Calculated properties

TbPdTl (P$\bar{6}$2m) / DFT (r2SCAN) / average volume per atom 22 Å3/atom; vs experiment: volume = 21.80 Å³/atom (diffraction)
Pt2Cu (Pnma), (102) surface / RPBE / H adsorption energy (RPBE) -0.48 eV
Sc$_{5}$Te$_{4}$ (I4/m), (310) slab / DFT (r2SCAN) / workfunction 3.2 eV
ScRh4In3 (Im-3m), (111) surface / DFT (r2SCAN) / surface formation energy 1.7 J m⁻²
cubic perovskite strontium stannate / hybrid DFT (HSE06) / theoretical VBM–CBM gap 3.2 eV; vs experiment: SrSnO3 (Pnma): optical gap = 3.88 eV (298 K, direct allowed transition, undoped, UV-visible absorption)
HfZr$_{2}$ (Cmcm) / DFT (r2SCAN) / E$_{form}$ 0.0 eV/atom
Sc$_{5}$Se$_{8}$ (C2/m) / DFT (PBEsol) / average volume per atom 24 Å3/atom
V6CoPd (Pm-3), (100) surface / DFT (r2SCAN) / surface formation energy 2.7 J m⁻²
HgGa$_{4}$P$_{4}$Se (R3m) / HSE06+D3 / E$_{form}$ -0.4 eV/atom
L21 Fe$_{2}$TiGa / DFT (r2SCAN) / theoretical density 7.19 g cm⁻³ / energy relative to competing phases 103 meV/atom / E$_{coh}$ 4.40 eV/atom / density of states at the Fermi energy 1.41 per eV per atom
MnCoGe$_{4}$ (I4/m), (110) slab / DFT (r2SCAN) / workfunction 4.8 eV
NiTaO4 (I41md) / r²SCAN+U / theoretical density 7.83 g cm⁻³ / energy relative to competing phases 90 meV/atom
Hf$_{3}$B$_{4}$ (Immm) / DFT (PBEsol) / E$_{form}$ -0.9 eV/atom
chalcopyrite silver indium diselenide (I$\bar{4}$2d) / the study of doping limits (r²SCAN, against HSE06's band edges) / n-type pinning energy below the CBM -0.29 eV / lowest Fermi level attainable by p-type doping, referenced to the VBM -0.06 eV / larger of the n-type and p-type doping limits -0.06 eV
Rh6AuIn5 (Cmmm), (010) surface / DFT (r2SCAN) / workfunction 4.7 eV
BaGa$_{4}$ (I4/mmm) / r²SCAN+rVV10 / E$_{form}$ -0.5 eV/atom